First-principles data

crystal; symmetry; case; method; remark; result; experimental value
InAl3N4; Cm; (010) slab, 6.4 Å thick layer; DFT (LDA); -; calculated band gap 1.81 eV; -
TaMoS3Se; P3m1; -; PBE+D3(BJ); -; "lattice constant a 3.257 Å; lattice constant c 12.20 Å"; -
CoV2Se4; C2/m; (010) slab, 8.3 Å thick layer; DFT (r2SCAN); -; work function 4.94 eV; -
PbFCl-type bismuthyl bromide; -; nanosheet, 2L; DFT (r2SCAN); -; ionization energy 7.45 eV; BiOBr (P4/nmm): ionisation energy = 5.94 eV (as-prepared powder, UPS)
Li4RhH4; I4/m; N_H center, substitution level 1/16; AM05; doubtful: it includes the strain energy of another functional's geometry; substitution energy 0.14 eV; -
Sn5SSe4; R-3m; (11-20) slab, 8.4 Å thick layer; DFT (LDA); -; calculated smallest direct gap 0.783 eV; -
Ti2Ni2GeSi; P2_1/m; (010) slab, 3.7 Å thick layer; DFT (LDA); doubtful: it includes the strain energy of another functional's geometry; surface energy 2.53 J/m2; -
epsilon-dititanium nitride; P4_2/mnm; -; PET-OMat-S (machine-learned potential); -; volume 12.4 Å³/atom; volume = 12.37 Å³/atom (diffraction)